Simulation summary

PET-OMat-S (machine-learned potential) run on trigonal CoCu7In4 intermetallic (space group #164) (remark: without LO-TO splitting) finished: ω_max(Γ) = 190 1/cm
DFT-PBEsol run on trigonal Si3Sb4 (space group #159) (remark: without LO-TO splitting) finished: ω_max(Γ) = 340 1/cm
DFT-PBEsol run on orthorhombic PZT 50/50 (Pb2ZrTiO6) (space group #38) (remark: without LO-TO splitting) finished: ω_max(Γ) = 786 1/cm
DFT-PBE run on B2 cobalt aluminide, P = 1.5 GPa (remark: without LO-TO splitting) finished: ω_max(Γ) = 332 1/cm
PET-MAD-S 1.6+D3(BJ) (machine-learned potential) run on cubic cesium hexafluorogermanate (Cs2GeF6) (space group #225), lattice parameters set to Cs2SiF6 values (remark: without LO-TO splitting) finished: ω_max(Γ) = 588 1/cm [measured: unstrained Cs2GeF6 (Fm-3m): highest zone-centre phonon = 614 cm⁻¹ (powder, Raman)]
PET-OMat-S (machine-learned potential) run on RuCoNiSi6 (space group I4mm) (remark: without LO-TO splitting) finished: ω_max(Γ) = 361 1/cm
SevenNet-0 (machine-learned potential) run on tetragonal Sr2HfPbO6 (strontium hafnium lead oxide) (space group #123) (remark: without LO-TO splitting) finished: ω_max(Γ) = 740 1/cm
GFN1-xTB (tight binding) run on Si2GeSn (space group Pm), +4.5% biaxial strain in the (010) plane, other dimensions held (remark: without LO-TO splitting) finished: ω_max(Γ) = 417 1/cm
PET-MAD-S 1.6 (machine-learned potential) run on Co2NF (space group P-4m2) (remark: without LO-TO splitting) finished: ω_max(Γ) = 798 1/cm
PBEsol+D3(BJ) run on w-boron nitride (space group #186), +3% [0001] uniaxial strain (remark: without LO-TO splitting) finished: ω_max(Γ) = 1103 1/cm [measured: unstrained BN (hexagonal, P63/mmc): highest zone-centre phonon = 1370 cm⁻¹ (Lorentz oscillator parameters from literature infrared data)]
DFT-PBE run on tetragonal GeSb2Se4 (space group #119) (remark: without LO-TO splitting) finished: ω_max(Γ) = 129 1/cm
DFT-PBE run on wurtzite cadmium selenide, (0001)-plane biaxial strain: -0.75% (remark: without LO-TO splitting) finished: ω_max(Γ) = 174 1/cm
DFT-PBEsol run on 4H-germanium, (0001)-plane biaxial strain: +1% (remark: without LO-TO splitting) finished: ω_max(Γ) = 280 1/cm [measured: unstrained Ge (Fd-3m): highest zone-centre phonon = 301 cm⁻¹ (Raman spectroscopy)]
MACE-MPA-0+D3(BJ) (machine-learned potential) run on rhombohedral InGaS2 (indium gallium sulfide) (space group #160) (remark: without LO-TO splitting) finished: ω_max(Γ) = 324 1/cm
DFT (LDA) run on trigonal Li2BiGaO4 (lithium bismuth gallium oxide) (space group #164) (remark: without LO-TO splitting) finished: ω_max(Γ) = 930 1/cm
SevenNet-l3i5 (machine-learned potential) run on Ge7Sn (space group P3m1), +3% biaxial strain in the (0001) plane (remark: without LO-TO splitting) finished: ω_max(Γ) = 220 1/cm [measured: Ge0.875Sn0.125 (alloy, diamond cubic, biaxially strained, Fd-3m): highest zone-centre phonon = 295 cm⁻¹ (film, 125 K, Raman spectroscopy)]
MACE-MPA-0 (machine-learned potential) run on tetragonal PbCaSn2O6 (lead calcium tin oxide) (space group #121) (remark: without LO-TO splitting) finished: ω_max(Γ) = 689 1/cm
DFT-r2SCAN run on trigonal Ga5AlN6 (gallium aluminum nitride) (space group #156) (remark: without LO-TO splitting) finished: ω_max(Γ) = 796 1/cm
GFN1-xTB (tight binding) run on orthorhombic SiGe (space group #51), biaxially strained by -3% in the (100) plane, cell otherwise fixed (remark: without LO-TO splitting) finished: ω_max(Γ) = 481 1/cm [measured: Si0.5Ge0.5 (diamond-type random alloy, Fd-3m): highest zone-centre phonon = 490 cm⁻¹ (film, 300 K, Raman scattering)]
DFT-PBE run on tetragonal In2SbAs (space group #115) (remark: without LO-TO splitting) finished: ω_max(Γ) = 191 1/cm
PET-OMat-S (machine-learned potential) run on orthorhombic Nb2ZrMoO8 (niobium zirconium molybdenum oxide) (space group #25) (remark: without LO-TO splitting) finished: ω_max(Γ) = 630 1/cm
DFT-PBEsol run on C1b MnPtSb (remark: without LO-TO splitting) finished: ω_max(Γ) = 183 1/cm
DFT-r2SCAN run on tetragonal Li6O2ClBr (space group #123), biaxially strained by +2% in the (001) plane, cell otherwise fixed (remark: without LO-TO splitting) finished: ω_max(Γ) = 565 1/cm
DFT-PBE run on hexagonal NiAg intermetallic (space group #187) (remark: without LO-TO splitting) finished: ω_max(Γ) = 222 1/cm
DFT-PBEsol run on orthorhombic Na2MgSe2 (sodium magnesium selenide) (space group #72), +2.4% [001] uniaxial strain (remark: without LO-TO splitting) finished: ω_max(Γ) = 345 1/cm
MACE-MPA-0 (machine-learned potential) run on tetragonal Ba2TiNbO6 (barium titanium niobium oxide) (space group #123) (remark: without LO-TO splitting) finished: ω_max(Γ) = 463 1/cm
DFT (LDA) run on trigonal Ge3Si5 (space group #156), (0001)-plane biaxial strain: -1.5% (remark: without LO-TO splitting) finished: ω_max(Γ) = 501 1/cm
PET-OMAD-S+D3(BJ) (machine-learned potential) run on monoclinic Si2GeN4 (space group #11), +2% [010] uniaxial strain, lateral dimensions fixed (remark: without LO-TO splitting) finished: ω_max(Γ) = 991 1/cm
PET-OMat-S (machine-learned potential) run on tetragonal BaFe2SnO6 (barium iron tin oxide) (space group #123) (remark: without LO-TO splitting) finished: ω_max(Γ) = 561 1/cm
DFT-PBE run on hexagonal cadmium sulfide (remark: without LO-TO splitting) finished: ω_max(Γ) = 281 1/cm [measured: CdS (F-43m): highest zone-centre phonon = 246 cm⁻¹ (film, 4.1 nm, 100 K, in situ resonant Raman)]
Stillinger-Weber (force field) run on WSe2, sheet (remark: without LO-TO splitting) finished: ω_max(Γ) = 363 1/cm
DFT-PBEsol run on zinc blende silicon carbide, (111)-plane biaxial strain: -2% (remark: without LO-TO splitting) finished: ω_max(Γ) = 826 1/cm [measured: unstrained SiC (3C (zinc blende), F-43m): highest zone-centre phonon = 797.5 cm⁻¹ (292 K, FTIR reflectance)]